Simulation summary

crystal  symmetry  system  method  remark  result  measured
PtCo2Fe  I-4m2  -  PET-OMat-S (machine-learned potential)  -  ΔEf -0.1 eV per atom  -
yttrium iodide  -  La substituting for Y in a sheet, site fraction 1/8  vdW-DF-cx  -  valence band maximum below the vacuum level 6.6 eV  -
ZnBaCl4  Pbcn  neutral vacancy on the Cl sublattice (site 1 of 2), 24-atom supercell, elemental reference states  DFT-HSE06  doubtful: it includes the strain energy of another functional's geometry  E_f 3.8 eV  -
Ga2Cd3ZnN2O4  P1  -  rMS-RPBEl  doubtful: it includes the strain energy of another functional's geometry  Zn2GaNO2–Cd2GaNO2 mixing energy (Cmc21 endmembers as reference) 8.356 meV/atom  -
Cu5Rh  C2/m  (010) surface, thickness t = 5.4 Å  DFT-HSE06  -  DOS near EF (about ±0.2 eV) 0.302 states/eV per atom  -
Ge4Bi3InTe10  Pm  neutral vacancy on the Bi sublattice (site 3 of 3), 36-atom supercell  DFT-r2SCAN  -  DOS near EF (about ±0.4 eV) 0.315 states/eV per atom  -
Ni2Pt9Cu3W2  Fmm2  -  DFT-PBEsol  -  ρ_calc 18.18 g/cm^3; average nearest-neighbor distance 2.654 Å; lattice parameter a 7.600 Å; lattice constant b 7.688 Å; c-axis length 15.20 Å; mean Pt–neighbor distance (12 nearest neighbors) 2.700 Å  -
PtSrAs  I41md  Y substituting for Sr, site fraction 1/10  DFT-HSE06  doubtful: it includes the strain energy of another functional's geometry  substitutional energy -0.9 eV  -
BaCa2Mg  P4/mmm  -  DFT-HSE06  -  DOS near EF (about ±0.2 eV) 1.001 states/eV per atom; Fermi-surface average of vF 3.483 10⁵ m/s  -
ScTi7In2C4P2  P3m1  middle pair  CHGNet 0.3.0 (machine-learned potential)  doubtful: the cell, or its vacuum, may be too small for this result  pair interaction energy (negative = attractive) 0.237 eV  -
Ir2Sc2O7  Fd-3m  neutral interstitial O, 44-atom supercell  vdW-DF3-opt1  -  DOS near EF (about ±0.4 eV) 0.380 states/eV per atom  -
Bi3Sc5SbTe  Cm  -  DFT-PBEsol  -  DOS near EF (about ±0.4 eV) 0.349 states/eV per atom; Sc5Bi4Te–Sc5Sb4Te mixing energy (I4/m endmembers as reference) 0.847 meV/atom  -
CaSnO3  R-3  Se substituting for O, 1 in 24  GW (G₀W₀@HSE06)  -  computed widest DOS gap near the Fermi level EF 4.802 eV; computed HOMO-LUMO energy gap ΔEHL 4.802 eV  undoped CaSnO3 (R-3): band gap = 4.4 eV (powder, optical absorption)
Sb2Se2Te  R3m  I substituting for Se (6-fold site), site fraction 1/14  rVV10  -  substitutional energy 0.2 eV  -
NiRhP  P4/nmm  (100) surface, thickness t = 3.5 Å  BEEF-vdW  -  work function φ 5.0 eV  -
AlAg2Ba  -  (11-20)-oriented slab, roughly 11 angstroms thick, using the ordered phase's crystallographic axes  DFT-r2SCAN  -  work function φ 3.2 eV  -
ReTa2S5Se  Cm  -  rev-vdW-DF2  -  DOS near EF (about ±0.2 eV) 0.388 states/eV per atom  -
MgAsSe3  R-3  -  r²SCAN+D3(BJ)  -  ΔEf -0.6 eV per atom  -
VMgI4  -  neutral antisite I on the vanadium sublattice in a sheet, 36-atom supercell, elemental reference states  SevenNet-l3i5 (machine-learned potential)  -  E_f 1.4 eV  -
Ag2TcI6  R-3  -  DFT-r2SCAN  -  DOS near EF (about ±0.2 eV) 1.007 states/eV per atom  -
Al2Hf8C3N3  P-3m1  O substituting for N (site 2 of 2), site fraction 1/9  DFT-r2SCAN  -  lattice parameter a 3.249 Å; c-axis length 24.66 Å; mean dopant-site bond length (CN = 6) 2.310 Å; ΔV_atom/V_atom 0.034 %  -
FeKFr2F6  Fm-3m  Ag substituting for K, site fraction 1/4  DFT-PBEsol  -  computed widest DOS gap near the Fermi level EF 1.095 eV; computed HOMO-LUMO energy gap ΔEHL 1.095 eV  -
CrSeI  Pmmn  sheet, 1 layer  HLE17  -  net magnetization 1.0 μB/atom  -
Ge9Si  I-4  -  HISS  -  computed widest DOS gap near the Fermi level EF 1.246 eV; computed HOMO-LUMO energy gap ΔEHL 1.246 eV  -